Computed values

Crystal  Space group  Case  Method  Remark  Result  measured
Ca₃ZnO  I4/mcm, no. 140  -  DFT (PBEsol)  -  phonon-limited electrical resistivity at 300 K in the lowest-resistivity direction 45.48 μΩ cm; maximum-to-minimum directional resistivity ratio 1.15; resistivity due to phonon scattering at 77 K, calculated with Ziman's formula 9.47 μΩ cm; phonon-limited temperature coefficient of resistivity α (300 K) 0.349 % per K; Drude transport lifetime τ_tr at T = 300 K 8.9 fs; plasma frequency (PBEsol) 3.41 eV  -
ScIrSi  Pnma, no. 62  -  DFT (PBEsol)  -  phonon-limited electrical resistivity at 300 K in the lowest-resistivity direction 57.19 μΩ cm; maximum-to-minimum directional resistivity ratio 1.88; resistivity due to phonon scattering at 77 K, calculated with Ziman's formula 9.09 μΩ cm; phonon-limited temperature coefficient of resistivity α (300 K) 0.383 % per K; Drude transport lifetime τ_tr at T = 300 K 17.2 fs; plasma frequency (PBEsol) 2.03 eV  -
MnCoGa  P-3m1  -  DFT (PBEsol)  relaxed again into space group P3m1  phonon-limited electrical resistivity at 300 K in the lowest-resistivity direction 208.81 μΩ cm; magnitude of the average transport spin polarization (electron–phonon scattering only) 0.00 %; highest spin polarisation of the phonon-limited conductivity along any direction 0.00 %  -
Fe3Zn5  P4/mmm  -  DFT (PBEsol)  -  phonon-limited electrical resistivity at 300 K in the lowest-resistivity direction 13.52 μΩ cm; mean spin polarization of the phonon-limited electrical conductivity 80 %; magnitude of the average transport spin polarization (electron–phonon scattering only) 80 %; highest spin polarisation of the phonon-limited conductivity along any direction 94 %  -
Hf₂SbO₂  I4/mmm, no. 139  -  DFT (PBEsol)  -  phonon-limited electrical resistivity at 300 K in the lowest-resistivity direction 20.07 μΩ cm; maximum-to-minimum directional resistivity ratio 6.37; resistivity due to phonon scattering at 77 K, calculated with Ziman's formula 3.59 μΩ cm; phonon-limited temperature coefficient of resistivity α (300 K) 0.415 % per K; Drude transport lifetime τ_tr at T = 300 K 18.1 fs; plasma frequency (PBEsol) 3.11 eV  -
BiSc₆Se₅  C2/m, no. 12  -  r2SCAN meta-GGA  -  phonon-limited electrical resistivity at 300 K in the lowest-resistivity direction 66.79 μΩ cm  -
Ca₂Ni₂Rh  Immm, no. 71  -  DFT (PBEsol)  -  phonon-limited electrical resistivity at 300 K in the lowest-resistivity direction 9.22 μΩ cm; maximum-to-minimum directional resistivity ratio 5.12; resistivity due to phonon scattering at 77 K, calculated with Ziman's formula 2.10 μΩ cm; phonon-limited temperature coefficient of resistivity α (300 K) 0.362 % per K; Drude transport lifetime τ_tr at T = 300 K 31.0 fs; plasma frequency (PBEsol) 3.42 eV  -
L12 LaPd3  Pm-3m  -  r2SCAN meta-GGA  -  phonon-limited electrical resistivity at 300 K in the lowest-resistivity direction 7.88 μΩ cm  -
ordered Mg₁.₅Hg₀.₅Au  P4/mmm, no. 123  -  r2SCAN meta-GGA  -  phonon-limited electrical resistivity at 300 K in the lowest-resistivity direction 6.96 μΩ cm  -
Th₅Rh₂  C2/c, no. 15  -  r2SCAN meta-GGA  -  phonon-limited electrical resistivity at 300 K in the lowest-resistivity direction 110.74 μΩ cm  -
La₃Zn₄Ge₄  Immm, no. 71  -  r2SCAN meta-GGA  -  phonon-limited electrical resistivity at 300 K in the lowest-resistivity direction 67.99 μΩ cm  -
Fe₃AlH  Pm3̄m, no. 221  -  DFT (PBEsol)  -  phonon-limited electrical resistivity at 300 K in the lowest-resistivity direction 30.23 μΩ cm  -
Y₃Se₂S₂  C2/m, no. 12  -  r2SCAN meta-GGA  -  phonon-limited electrical resistivity at 300 K in the lowest-resistivity direction 27.19 μΩ cm  -
Ba₂PtIn₃  Cm, no. 8  -  DFT (PBEsol)  -  phonon-limited electrical resistivity at 300 K in the lowest-resistivity direction 47.43 μΩ cm; maximum-to-minimum directional resistivity ratio 2.33; resistivity due to phonon scattering at 77 K, calculated with Ziman's formula 14.27 μΩ cm; phonon-limited temperature coefficient of resistivity α (300 K) 0.340 % per K; Drude transport lifetime τ_tr at T = 300 K 11.5 fs; plasma frequency (PBEsol) 2.60 eV  -
Sr3Ni4As4  C2/m  -  DFT (PBEsol)  relaxed again into space group Immm  phonon-limited electrical resistivity at 300 K in the lowest-resistivity direction 49.18 μΩ cm; maximum-to-minimum directional resistivity ratio 1.82; resistivity due to phonon scattering at 77 K, calculated with Ziman's formula 13.06 μΩ cm; phonon-limited temperature coefficient of resistivity α (300 K) 0.350 % per K; Drude transport lifetime τ_tr at T = 300 K 7.5 fs; plasma frequency (PBEsol) 3.11 eV  -
Y₅Sn₄  Cmce, no. 64  -  r2SCAN meta-GGA  -  phonon-limited electrical resistivity at 300 K in the lowest-resistivity direction 43.27 μΩ cm  -
Ta6Si5  Ibam  -  r2SCAN meta-GGA  -  phonon-limited electrical resistivity at 300 K in the lowest-resistivity direction 69.05 μΩ cm  -
SrNiAl4  Pmma  -  r2SCAN meta-GGA  -  phonon-limited electrical resistivity at 300 K in the lowest-resistivity direction 22.71 μΩ cm  -
Fe₁₁Co₅  Pm3̄m, no. 221  -  DFT (PBEsol)  -  phonon-limited electrical resistivity at 300 K in the lowest-resistivity direction 3.43 μΩ cm; mean spin polarization of the phonon-limited electrical conductivity 88 %; magnitude of the average transport spin polarization (electron–phonon scattering only) 88 %; highest spin polarisation of the phonon-limited conductivity along any direction 88 %  -
Sc₅Se₂  C2/c, no. 15  -  r2SCAN meta-GGA  -  phonon-limited electrical resistivity at 300 K in the lowest-resistivity direction 195.63 μΩ cm  -
Y5Se4S  R-3m  -  DFT (PBEsol)  -  phonon-limited electrical resistivity at 300 K in the lowest-resistivity direction 32.86 μΩ cm; maximum-to-minimum directional resistivity ratio 1.22; resistivity due to phonon scattering at 77 K, calculated with Ziman's formula 6.67 μΩ cm; phonon-limited temperature coefficient of resistivity α (300 K) 0.350 % per K; Drude transport lifetime τ_tr at T = 300 K 5.0 fs; plasma frequency (PBEsol) 5.28 eV  -
Na2Sr3Pd  Cmmm  -  r2SCAN meta-GGA  -  phonon-limited electrical resistivity at 300 K in the lowest-resistivity direction 13.70 μΩ cm  -
LaNi₂B₂  C2/c, no. 15  -  r2SCAN meta-GGA  -  phonon-limited electrical resistivity at 300 K in the lowest-resistivity direction 44.00 μΩ cm  -
Fe₇Ni₂  Fmmm, no. 69  -  DFT (PBEsol)  -  phonon-limited electrical resistivity at 300 K in the lowest-resistivity direction 6.67 μΩ cm; mean spin polarization of the phonon-limited electrical conductivity 86 %; magnitude of the average transport spin polarization (electron–phonon scattering only) 86 %; highest spin polarisation of the phonon-limited conductivity along any direction 87 %  -
rock-salt ZrN  -  -  DFT (PBEsol)  -  phonon-limited electrical resistivity at 300 K in the lowest-resistivity direction 11.10 μΩ cm; maximum-to-minimum directional resistivity ratio 1.00; resistivity due to phonon scattering at 77 K, calculated with Ziman's formula 0.92 μΩ cm; phonon-limited temperature coefficient of resistivity α (300 K) 0.436 % per K; Drude transport lifetime τ_tr at T = 300 K 5.5 fs; plasma frequency (PBEsol) 8.92 eV  ZrN (Fm-3m): plasma energy 7.35 eV (film, 295 K, Drude-Lorentz fit to published optical spectra)
Hf₄C₃N  R3̄m, no. 166  -  r2SCAN meta-GGA  -  phonon-limited electrical resistivity at 300 K in the lowest-resistivity direction 11.28 μΩ cm  -
Mo3Si4  I4/mmm  -  DFT (PBEsol)  -  phonon-limited electrical resistivity at 300 K in the lowest-resistivity direction 36.93 μΩ cm; maximum-to-minimum directional resistivity ratio 1.02; resistivity due to phonon scattering at 77 K, calculated with Ziman's formula 3.22 μΩ cm; phonon-limited temperature coefficient of resistivity α (300 K) 0.405 % per K; Drude transport lifetime τ_tr at T = 300 K 25.6 fs; plasma frequency (PBEsol) 2.27 eV  -
ScZr₃N₄  Cmmm, no. 65  spin-orbit: if heavy  r2SCAN meta-GGA  -  phonon-limited electrical resistivity at 300 K in the lowest-resistivity direction 14.77 μΩ cm; maximum-to-minimum directional resistivity ratio 1.22; phonon contribution to the resistivity at 77 K from Ziman's formula with the r2SCAN functional and any spin-orbit coupling (SOC) correction 1.34 μΩ cm; d ln ρ_e-ph/dT at T = 300 K (r2SCAN, SOC-corrected where applicable) 0.440 % per K; r2SCAN Drude scattering time τ of electrons at 300 K, including any SOC correction 6.0 fs; unscreened free-carrier plasma energy (r2SCAN meta-GGA, any SOC correction included) 7.03 eV  -
ScCdIn₂  P4/mmm, no. 123  -  DFT (PBEsol)  -  phonon-limited electrical resistivity at 300 K in the lowest-resistivity direction 9.15 μΩ cm; maximum-to-minimum directional resistivity ratio 1.10; resistivity due to phonon scattering at 77 K, calculated with Ziman's formula 1.71 μΩ cm; phonon-limited temperature coefficient of resistivity α (300 K) 0.355 % per K; Drude transport lifetime τ_tr at T = 300 K 18.8 fs; plasma frequency (PBEsol) 5.16 eV  -
RbIn₂As₂  C2/m, no. 12  -  r2SCAN meta-GGA  -  phonon-limited electrical resistivity at 300 K in the lowest-resistivity direction 30.17 μΩ cm  -
D022 VNi₃  I4/mmm, no. 139  -  DFT (PBEsol)  -  phonon-limited electrical resistivity at 300 K in the lowest-resistivity direction 13.46 μΩ cm; maximum-to-minimum directional resistivity ratio 1.05; resistivity due to phonon scattering at 77 K, calculated with Ziman's formula 1.30 μΩ cm; phonon-limited temperature coefficient of resistivity α (300 K) 0.392 % per K; Drude transport lifetime τ_tr at T = 300 K 23.7 fs; plasma frequency (PBEsol) 3.86 eV  -
ScGe  Cmcm, no. 63  -  DFT (PBEsol)  -  phonon-limited electrical resistivity at 300 K in the lowest-resistivity direction 9.88 μΩ cm; maximum-to-minimum directional resistivity ratio 5.64; resistivity due to phonon scattering at 77 K, calculated with Ziman's formula 2.35 μΩ cm; phonon-limited temperature coefficient of resistivity α (300 K) 0.379 % per K; Drude transport lifetime τ_tr at T = 300 K 16.3 fs; plasma frequency (PBEsol) 3.91 eV  -